Simulation summary

We ran PET-OMat-S (machine-learned potential) on MgYNi4 (F-43m) and found that its mean atomic volume is 14.2 Å³ per atom.
When PdTi<sub>3</sub> (I4/mmm) is calculated with OFR2, the mean atomic volume is 15.9 Å³ per atom.
We ran r2SCAN meta-GGA on CoMn<sub>2</sub>Ge (F-43m) (-2% biaxial strain in the (001) plane) (remark: doubtful: the run may have ended in a false, metastable or unconverged electronic or spin state) and found that its mean atomic volume is 13.1 Å³ per atom.
We ran r2SCAN meta-GGA on cubic silicon nitride (+1.5% uniaxial strain along [111]) and found that its mean atomic volume is 8.4 Å³ per atom. As measured, unstrained Si3N4 (P63/m) has a volume of 10.39 Å³/atom (200 K, diffraction).
We ran HSE12s on ZnPtHfMg (F-43m) (-0.75% biaxial strain in the (001) plane) and found that its mean atomic volume is 16.9 Å³ per atom.
We ran SCAN+rVV10 on TiAgCuFr<sub>2</sub>S<sub>4</sub> (C222) (-2% uniaxial strain along [010]) and found that its mean atomic volume is 26.4 Å³ per atom.
When VCs<sub>2</sub>I<sub>3</sub>F (Immm) is calculated with HSE06 hybrid DFT, the mean atomic volume is 37.6 Å³ per atom.
When titanium orthosilicate (I-4) is calculated with DFT (PBEsol), the mean atomic volume is 20.6 Å³ per atom.
When MgHgZnCdTe4 (Cm) is calculated with GAM, the mean atomic volume is 36.2 Å³ per atom.
We ran r2SCAN+rVV10 on ordered YHf<sub>0.5</sub>Zr<sub>0.5</sub>Sb (Immm) and found that its mean atomic volume is 24.9 Å³ per atom.
When γ-copper(I) iodide (at 1 GPa) is calculated with r2SCAN+D3(BJ), the mean atomic volume is 26.1 Å³ per atom. Experiment gives CuI (F-43m) at ambient pressure a volume of 27.74 Å³/atom (diffraction).
We ran HSE06 hybrid DFT on Pt<sub>4</sub>RuFe<sub>3</sub> (I4/mmm) (remark: not the ground state) and found that its mean atomic volume is 14.3 Å³ per atom.
When AgY<sub>2</sub>Cd (P4/mmm) is calculated with MACE-MPA-0 (machine-learned potential), the mean atomic volume is 25.4 Å³ per atom.
When ordered Hg<sub>0.4</sub>Zn<sub>0.6</sub>Se<sub>0.8</sub>Te<sub>0.2</sub> (R3m) is calculated with PET-MAD-S 1.6 (machine-learned potential), the mean atomic volume is 26.4 Å³ per atom.
We ran PET-OMAD-S (machine-learned potential) on ZrTl<sub>2</sub>Cl<sub>4</sub>I<sub>2</sub> (C2/m) and found that its mean atomic volume is 31.4 Å³ per atom.
When IrPdSi2 (Pmn21) is calculated with DFT (PBEsol), the mean atomic volume is 14.3 Å³ per atom.
When Fe5Ni3 (R32) is calculated with r2SCAN meta-GGA, the mean atomic volume is 11.6 Å³ per atom.
When Sn<sub>3</sub>Ge<sub>4</sub>C (P3m1) is calculated with DFT (PBEsol), the mean atomic volume is 23.8 Å³ per atom.
We ran PET-OMAD-S (machine-learned potential) on ordered Zr<sub>1.5</sub>Ti<sub>1.5</sub>C<sub>2</sub> (C2) and found that its mean atomic volume is 13.4 Å³ per atom.
When PbPtMg<sub>2</sub>Sr (Fmm2) is calculated with HSE03, the mean atomic volume is 25.5 Å³ per atom.
When L12 Ir<sub>3</sub>V (at 9 GPa) is calculated with rVV10, the mean atomic volume is 14.1 Å³ per atom. As measured, Ir3V (Pm-3m) at ambient pressure has a volume of 13.85 Å³/atom (diffraction).
We ran r2SCAN meta-GGA on NiRaBr<sub>6</sub> (R-3m) and found that its mean atomic volume is 30.0 Å³ per atom.
We ran HSE06 hybrid DFT on B<sub>5</sub>PAsSb<sub>3</sub> (Imm2) (at 1 GPa) and found that its mean atomic volume is 15.5 Å³ per atom.
When BiZn<sub>4</sub>CsAs<sub>2</sub> (P4/mmm) (-2% uniaxial strain along [001]) is calculated with HISS, the mean atomic volume is 25.1 Å³ per atom.